First-principles data

rhombohedral Ge6AsNO8F6 (No. 146) by DFT (LDA) -> electron band mass 2.36 m0
orthorhombic AlGaMnO4 (No. 63), neutral Al vacancy (VAl), periodic cell with 28 atoms by B1WC (remark: not the ground state) -> calculated maximum gap around the Fermi energy 0.732 eV, total spin moment ms of the cell 17 Bohr magnetons, highest spin magnetic moment among all atomic sites 4.030 Bohr magnetons
Ti3Al (I4/mmm), Zn substituting for Al, 1 in 9 by HSE03 -> electronic density of states near the Fermi level (within about 0.4 eV) 0.772 states/eV per atom
hexagonal Zn2Ni3Ba (No. 191), neutral Zn vacancy (VZn), 36-atom supercell, elemental reference states by r²SCAN+rVV10 -> formation energy E_f 1.58 eV
Pd2PtCo3, (100)-oriented film, film thickness ~11 Å, plane indexed on the ordered lattice by optB88-vdW -> work function Φ 4.85 eV
monoclinic Hg5CrO6 (No. 15), Ag-on-Hg substitution (AgHg) (site 1 of 3), substitution level 1/10 by TASK -> total spin moment ms of the cell 0.993 Bohr magnetons, highest spin magnetic moment among all atomic sites 0.429 Bohr magnetons
rhombohedral Pt3Co(11-20) surface (No. 166), 8.2 Å thick layer by HSE12s -> calculated energy gap 0.00 eV
cubic Cr4ZrHf (No. 216) by DFT (PBEsol) -> electronic density of states near the Fermi level (within about 0.4 eV) 0.791 states/eV per atom
tetragonal HfNiAs2(1 0 0) surface (No. 129), 9.5 Å thick layer by hybrid DFT (HSE06) -> electronic density of states near the Fermi level (within about 0.2 eV) 0.368 states/eV per atom
rhombohedral Mo4V3 (No. 148), Fe-on-Mo substitution (Fe_Mo) (next to 2 Mo and 6 V), substitution level 1/16 by MS1 (remark: doubtful: it includes the strain energy of another functional's geometry) -> energy of substitution 0.31 eV
Co5Cu2 (Immm), (100) surface, 4.9 Å film by DFT (r2SCAN) (remark: doubtful) -> DOS spin polarization near EF -60.85 %
monoclinic SnSi2Ge3 (No. 4), Nb-on-Sn substitution (NbSn), substitution level 1/4 by DFT (r2SCAN) -> total spin moment ms of the cell 1 Bohr magnetons, highest spin magnetic moment among all atomic sites 0.728 Bohr magnetons
tetragonal SnAg2CaS4(1 0 0) surface (No. 121), 6.1 Å thick layer by DFT (r2SCAN) -> electron affinity (EA) 3.59 eV
Mg2Pb2SnS5 (R3m), (11-20) surface, 7.9 Å film by DFT (PBEsol) (remark: doubtful: the cells may differ in a second way, such as a distortion that only some of them made, so their differences needn't come from the stated change) -> ionization energy 4.88 eV
tetragonal GaCo2Sc3 (No. 123), neutral Sc vacancy (VSc) (13-fold site), periodic cell with 24 atoms by DFT (PBEsol) (remark: doubtful) -> total spin moment ms of the cell 1.645 Bohr magnetons
SbS2, Se substituting for S (next to 1 Sb) in a sheet, 1 in 20 by DFT (LDA) (remark: doubtful: the cells may differ in a second way, such as a distortion that only some of them made, so their differences needn't come from the stated change) -> calculated maximum gap around the Fermi energy 1.482 eV, calculated ε(lowest unoccupied) − ε(highest occupied) 1.482 eV
In2Al3P5 (R3m), (11-20) surface, 8.0 Å film by DFT (r2SCAN) -> ionization energy 5.77 eV
monoclinic Cu2AgO4 (No. 15), Cd-on-Cu substitution (CdCu), substitution level 1/8 by AM05 -> electronic density of states near the Fermi level (within about 0.4 eV) 0.423 states/eV per atom
MnFe3Ni3 (R3m), Co substituting for Ni (site 1 of 3), 16.7% Co by DFT (PBEsol) (remark: doubtful) -> electronic density of states near the Fermi level (within about 0.4 eV) 1.461 states/eV per atom, DOS spin polarization near EF -17.89 %, total spin moment ms of the cell 9.28 Bohr magnetons, highest spin magnetic moment among all atomic sites 1.571 Bohr magnetons
cubic CuNiYMg (No. 216), Cd-on-Mg substitution (CdMg), substitution level 1/8 by hybrid DFT (HSE06) -> electronic density of states near the Fermi level (within about 0.4 eV) 0.549 states/eV per atom
orthorhombic Pt3MgO6 (No. 65), Be-on-Mg substitution (BeMg), substitution level 1/4 by mBEEF (remark: doubtful: it includes the strain energy of another functional's geometry) -> energy of substitution 2.19 eV
ZrGe3, (001)-oriented film, ~10 Å thick, outermost Zr replaced by Y by HISS -> calculated energy gap 0.00 eV
hexagonal BiSnSc4N2 (No. 187), neutral Sc on the Bi site (ScBi), 32-atom supercell, elemental reference states by hybrid DFT (HSE06) (remark: doubtful: it includes the strain energy of another functional's geometry) -> formation energy E_f 0.63 eV
Nb5VW4 (P4/mmm), (101) surface, 12.5 Å film by r²SCAN+rVV10 -> E_surf 3.62 J m-2
tetragonal RhMoZrHf (No. 99), neutral Mo vacancy (VMo), 32-atom supercell, elemental reference states by PET-OMAD-S (machine-learned potential) -> formation energy E_f 1.42 eV
monoclinic Sc6O5(0 1 0) surface (No. 12), 14.1 Å thick layer by DFT (r2SCAN) -> average distance from each atom to its closest neighbor 2.179 Å, geometric slab thickness excluding atomic radii 12.81 Å, shortest interatomic distance 2.067 Å
monoclinic BiAuBaSe3(0 1 0) surface (No. 11), 8.5 Å thick layer by DFT (PBEsol) (remark: doubtful: the cells may differ in a second way, such as a distortion that only some of them made, so their differences needn't come from the stated change) -> electron affinity (EA) 4.36 eV
orthorhombic CrScMgS4 (No. 74) by DFT (r2SCAN) -> unit cell dimension a 7.350 Å, unit-cell edge length b 7.392 Å, lattice constant c 10.42 Å
monoclinic WTa2 (No. 12), Nb-on-W substitution (NbW), substitution level 1/12 by r²SCAN+D3(BJ)-ATM+SOC -> electronic density of states near the Fermi level (within about 0.4 eV) 0.978 states/eV per atom
tetragonal RuNb4Ta5 (No. 123) by DFT (PBEsol) -> electronic density of states near the Fermi level (within about 0.2 eV) 1.033 states/eV per atom, VRH shear modulus G 61.78 GPa, E_Hill 168.8 GPa, C11 294.2 GPa, C12 182.8 GPa, C13 156.8 GPa
orthorhombic Mo6W5Ta(0 0 1) surface (No. 71), 13.4 Å thick layer by r²SCAN+SOC -> work function Φ 4.69 eV
triclinic AgC4NH3I (No. 2) by r²SCAN+D3(BJ) -> calculated maximum gap around the Fermi energy 1.809 eV, calculated ε(lowest unoccupied) − ε(highest occupied) 1.809 eV [observed: optical gap = 2.92 eV (powder, diffuse reflectance)]